* Au, (111)-oriented film, ~7 Å thick, outermost Au replaced by Pd: revPBE (remark: doubtful) density of states within about 0.2 eV of the Fermi energy 1.112 states/eV per atom
* RuCoSi2 in P4/mmm: vdW-DF-cx density of states within about 0.2 eV of the Fermi energy 0.451 states/eV per atom, ⟨v$_{F}$⟩ 3.911 10⁵ m/s
* Ag (111) surface, film thickness 12.0 Å: DFT-LDA (remark: doubtful: the differences between the cells may be largely numerical noise or rounding) density of states within about 0.2 eV of the Fermi energy 0.289 states/eV per atom
* LaIr2Si2 in I4/mmm, (100) surface, 8.3 Å film: DFT (PBEsol) density of states within about 0.2 eV of the Fermi energy 0.438 states/eV per atom
* CrB-type SrSi (001) surface, film thickness 10.1 Å: DFT (PBE) (remark: doubtful) density of states within about 0.2 eV of the Fermi energy 0.338 states/eV per atom
* NiPS3 in C2/m: DFT-LDA (remark: not the ground state) density of states within about 0.2 eV of the Fermi energy 0.623 states/eV per atom, maximum local spin moment 0.001 μB [measured: ordered moment = 1.05 μB (monoclinic layered honeycomb, for Ni, quoted from earlier experiment)]
* Hf2 Pd1 (100) surface in No. 139, film thickness 9.8 Å: DFT (PBEsol) density of states within about 0.2 eV of the Fermi energy 0.790 states/eV per atom
* As2 Ni2 Sr1, (101)-oriented film, ~8 Å thick, indexed on the ordered crystal's axes, outermost As replaced by Ge: DFT (PBEsol) density of states within about 0.2 eV of the Fermi energy 0.441 states/eV per atom
* Ge1 La1 Pt1 (110) surface in No. 109, film thickness 7.5 Å: r2SCAN+SOC density of states within about 0.2 eV of the Fermi energy 0.667 states/eV per atom
* Rh, (311)-oriented film, ~11 Å thick, outermost Rh replaced by Ru: DFT (PBE) density of states within about 0.2 eV of the Fermi energy 1.553 states/eV per atom
* W2Mo2STe7 in Pm, sheet, 1 layer: optB88-vdW density of states within about 0.2 eV of the Fermi energy 0.289 states/eV per atom
* Fe3Ni2 in I4/mmm, (110) surface, 5.3 Å film: DFT (PBEsol) density of states within about 0.2 eV of the Fermi energy 1.012 states/eV per atom, spin polarization P close to the Fermi level -65.31 %, maximum local spin moment 3.021 μB
* TiNiSi2 in Pmn21, (100) surface, 7.6 Å film: DFT (PBEsol) density of states within about 0.2 eV of the Fermi energy 0.466 states/eV per atom
* Ni1 Si1 Ta1 (110) surface in No. 216, film thickness 6.0 Å: DFT (PBEsol) density of states within about 0.2 eV of the Fermi energy 0.639 states/eV per atom
* alpha-ZrPt (001) surface, film thickness 10.7 Å: DFT (PBEsol) density of states within about 0.2 eV of the Fermi energy 0.778 states/eV per atom
* orthorhombic PtGe: SCAN density of states within about 0.2 eV of the Fermi energy 0.228 states/eV per atom
* Bi2 Tl1 in No. 191: DFT (PBEsol) density of states within about 0.2 eV of the Fermi energy 0.491 states/eV per atom, ⟨v$_{F}$⟩ 10.22 10⁵ m/s
* WMoTe4 in Pm, sheet, 1 layer: PBE+D3(BJ) density of states within about 0.2 eV of the Fermi energy 0.186 states/eV per atom
* Al1 Ni2 Sb1 (100) surface in No. 31, film thickness 3.9 Å: DFT (PBE) density of states within about 0.2 eV of the Fermi energy 0.853 states/eV per atom
* ZrWC2, (11-20) film, about 9 Å thick (on the ordered crystal's own axes), with Mo for the outermost W: DFT (PBEsol) density of states within about 0.2 eV of the Fermi energy 0.585 states/eV per atom
* Cd3 In1 (10-10) surface in No. 166, film thickness 3.9 Å: DFT (r2SCAN) density of states within about 0.2 eV of the Fermi energy 0.545 states/eV per atom
* Ag2 Mo3 in No. 12: rev-vdW-DF2 density of states within about 0.2 eV of the Fermi energy 0.622 states/eV per atom
* FeNiP4 in P2/m, (110) surface, 10.0 Å film: DFT (PBEsol) (remark: doubtful) density of states within about 0.2 eV of the Fermi energy 0.264 states/eV per atom
* Pt2Mo-type VNi$_{2}$ in No. 71: optB86b-vdW density of states within about 0.2 eV of the Fermi energy 0.854 states/eV per atom, ⟨v$_{F}$⟩ 3.519 10⁵ m/s